DFT results

crystal  symmetry  system  experiment  theory  remark  result
wurtzite BeO  P63mc  -0.75% uniaxial strain along [0001]  unstrained BeO (wurtzite, P63mc): band gap = 10.6 eV  r²SCAN  -  calculated minimum direct band gap 8.552 eV
BiTaO5  C2/c, no. 15  -  -  PET-OMat-S (machine-learned potential)  -  B0 36 GPa
MgHgZn3S5  R3m  -  -  GGA-PBEsol  -  B0 69 GPa
GaTi4C2As  P-6m2, no. 187  -  -  GGA-PBEsol  without LO-TO splitting  highest Γ-point phonon frequency 641 cm-1